Simulation summary

| Formula | Space group | System | experimental value | Functional | Result |
|---|---|---|---|---|---|
| double perovskite Sr2MnMoO6 | P2_1/c, no. 14 | - | - | r2SCAN+U+rVV10 | formation energy -2.67 eV per atom |
| rubidium actinium sulfide (RbAcS2) | P6_3/mmc, no. 194 | - | - | hybrid DFT (HSE06) | volume 33.0 Å³ per atom |
| calcium scandium hafnium oxide (CaSc2HfO6) | R3, no. 146 | - | - | DFT (r2SCAN) | density 5.41 g/cm³; cohesive energy 7.07 eV/atom |
| MgCl2·H2O | P2_1, no. 4 | - | - | rev-vdW-DF2 | magnetic moment 0.00 μB per atom |
| intermetallic HfNbNi6 | P-6m2, no. 187 | - | - | DFT (r2SCAN) | magnetic moment 0.00 μB per atom |
| H1 O4 V2 | P2_1/m, no. 11 | - | - | r2SCAN+U | density 4.32 g/cm³; energy above competing phases 26 meV/atom |
| cesium gadolinium zinc telluride (CsGdZnTe3) | Cmcm, no. 63 | - | - | r2SCAN+rVV10 | magnetic moment 0.00 μB per atom |
| cubic CsMnF3 | Pm-3m | - | - | spin-polarised G₀W₀@HSE06 | margin from the conduction edge up to the lowest empty d level by G0W0 from HSE06 1.99 eV |
| silver nickel chloride (Ag2NiCl6) | C2/m, no. 12 | - | - | r2SCAN+rVV10 | magnetic moment 0.00 μB per atom |
| rubidium nickel fluoride (Rb7Ni2F11) | I4/mmm, no. 139 | - | - | DFT (r2SCAN) | volume 18.2 Å³ per atom |
| Ag2BaSiTe4 | I-42m | - | - | hybrid DFT (HSE06) | volume 32.4 Å³ per atom |
| cesium nickel oxide (CsNiO3) | P6_3/mmc, no. 194 | - | - | DFT (r2SCAN) | largest atomic moment 0.24 μB; magnetisation 0.14 T; size of the spin polarisation at Fermi level 100 %; lead of parallel spins over the best other order 5.2 meV per magnetic atom |
| O2 Si1 | I4/m, no. 87 | - | O2 Si1 (alpha, P3121): formation enthalpy -910.94 kJ/mol (298 K) | DFT (r2SCAN) | formation energy -3.00 eV per atom |
| rubidium potassium platinum carbide (RbK3Pt2C4) | P-3m1, no. 164 | - | - | r2SCAN+rVV10 | volume 23.9 Å³ per atom |
| FeGe2As | I212121 | - | - | DFT (r2SCAN) | formation energy 0.23 eV per atom |
| Br3 Li7 O2 | Cmmm, no. 65 | - | - | DFT (PBE) | density 2.92 g/cm³; energy above competing phases 62 meV/atom; cohesive energy 3.45 eV/atom |
| Ag1 F6 Sb1 | R-3, no. 148 | - | - | hybrid DFT (HSE06) | calculated band gap 4.27 eV |
| rock-salt CaSe | Fm-3m, no. 225 | - | formation enthalpy -383.1 kJ/mol (powder, 298.15 K, recalculated from old calorimetry, sample of doubtful quality, solution calorimetry) | vdW-DF-cx | formation energy -2.10 eV per atom |
| zinc chloride (ZnCl2) | Pa-3, no. 205 | - | - | DFT (r2SCAN) | magnetic moment 0.00 μB per atom |
| spinel Ni3O4 | - | - | - | DFT (PBE) | largest atomic moment 1.25 μB; magnetisation 0.00 T; size of the spin polarisation at Fermi level 100 % |
| gadolinium palladium platinum boride (GdPd2PtB) | P4mm, no. 99 | - | - | DFT (r2SCAN) | volume 15.9 Å³ per atom |
| Ba1 Ni2 P3 Si1 | P4_2/mmc, no. 131 | - | - | DFT (r2SCAN) | magnetic moment 0.00 μB per atom |
| B2 Mn1 O4 | Pc, no. 7 | double counting: following, kelvin: 600 | - | PBEsol+DMFT at 600 K | magnetic ions' share of the states at the poorer edge of the gap by DMFT, taken as 0 if there is no gap or a wide band sets it 62 %; mean lasting moment of the Mn atoms by DMFT 4.9 μB |
| calcium copper germanide (CaCuGe) | P6_3/mmc, no. 194 | - | - | DFT (r2SCAN) | magnetic moment 0.11 μB per atom |
| intermetallic GdCo2Cu3 | P6/mmm, no. 191 | - | - | DFT (r2SCAN) | calculated band gap 0.00 eV |
| double perovskite La2NiMoO6 | - | - | - | DFT (r2SCAN) | formation energy -2.75 eV per atom |
| Ca2RuH6 | Fm-3m | - | - | DFT (r2SCAN) | formation energy -0.71 eV per atom |
| intermetallic Th3Ni2RuAl3 | P-62m, no. 189 | - | - | DFT (r2SCAN) | magnetic moment 0.00 μB per atom |
| H3 In1 O3 | R3c, no. 161 | compare: structure | - | PBE against the same structure | energy in PBE above the lower structure in its try's report 49 meV per atom |
| YCr2Si2 | I4/mmm | - | - | DFT (PBE) | formation energy -0.49 eV per atom |
| Ca1 O6 Rb2 Se2 | R-3m, no. 166 | - | - | DFT (r2SCAN) | density 3.98 g/cm³; energy above competing phases -23 meV/atom; cohesive energy 4.15 eV/atom |
| neodymium antimonide (Nd2Sb) | I4/mmm, no. 139 | - | volume 29.85 Å³/atom (298 K, diffraction) | DFT (PBE) | volume 31.0 Å³ per atom |